First-principles data

formula, symmetry, lab value, method, calculated band-gap energy [eV]
Li3TaS4, P-43m, -, DFT (r2SCAN), 3.55
LiMgPdH6, "F-43m, no. 216", -, DFT (PBE), 0.00
Li3FeSe2I2, "P-4m2, no. 115", -, hybrid DFT (HSE06), 2.12
Cr2F5, "Cmmm, no. 65", -, DFT (PBE), 1.09
TlAgOF2, "Cmcm, no. 63", -, DFT (r2SCAN), 0.00
ZnSc2Te4, "Fd-3m, no. 227", -, hybrid DFT (HSE06), 0.19
YCu3Te3, "R-3, no. 148", "YCu3Te3 (trigonal, P-3): band gap 0.72 eV (thermal gap from conductivity)", hybrid DFT (HSE06), 1.29
CsCl-type CsBr, Pm-3m, band gap 7.3 eV, HSEsol, 5.63